| crystal | space group | system | expt. | theory | remark | result |
|---|---|---|---|---|---|---|
| Zn$_6$ZrO$_8$ | Fm$\bar{3}$m, No. 225 | - | - | HSE | - | theoretical electronic band gap 2.97 eV |
| BaSrSc2S6 | Cm | - | - | MACE-MPA-0+D3(BJ) (machine-learned potential) | - | formation enthalpy -1.88 eV atom⁻¹ |
| IrGe | Pnma, No. 62 | - | volume = 15.37 Å³/atom (diffraction) | GGA-PBEsol | - | V/N 15.4 Å³ per atom |
| Sr$_2$ZnTe$_2$F$_2$ | P$\bar{4}$m2, No. 115 | - | - | WC | without LO-TO splitting | highest-frequency Γ mode without LO–TO splitting 273 1/cm |
| ZrAuGa2 | P4/mmm | - | - | r²SCAN | without LO-TO splitting | highest-frequency Γ mode without LO–TO splitting 224 1/cm |
| KRhSe$_2$ | P$\bar{3}$m1, No. 164 | - | - | r2SCAN+D3(BJ)-ATM | - | V/N 22.8 Å³ per atom |
| SnTi$_3$S$_8$ | C2/m, No. 12 | - | - | rVV10 | without LO-TO splitting | highest-frequency Γ mode without LO–TO splitting 362 1/cm |
| GaAs | - | uniaxial [001] strain of +3% | - | SCAN | - | strain energy 6.055 meV per atom; applied uniaxial stress (σ > 0 for tension) 2.729 GPa |
| TaNiSi | F-43m | -1% biaxial strain in the (001) plane | - | HISS | without LO-TO splitting | highest-frequency Γ mode without LO–TO splitting 334 1/cm |
| SrCa$_3$Pt | Pm$\bar{3}$m, No. 221 | - | - | BEEF-vdW | - | mean density of states in a window of roughly ±0.2 eV centred on E$_F$ 0.674 states/eV per atom; G$_{VRH}$ 15.26 GPa; Young's modulus (Voigt–Reuss–Hill average) 38.22 GPa; elastic stiffness constant C$_{11}$ 52.48 GPa; elastic stiffness constant C$_{12}$ 12.41 GPa; elastic stiffness constant C$_{44}$ 12.70 GPa |
| YSc$_3$In$_2$N$_6$ | P2/m, No. 10 | - | - | HSE | - | theoretical direct gap E$_g$,dir 1.913 eV |
| SrRh$_2$P$_2$ | P3$_2$21, No. 154 | - | - | r²SCAN | - | unit-cell parameter a 6.732 Å; lattice parameter c 7.058 Å; density ρ 6.391 g/cc; nearest-neighbor distance averaged over all atoms 2.448 Å |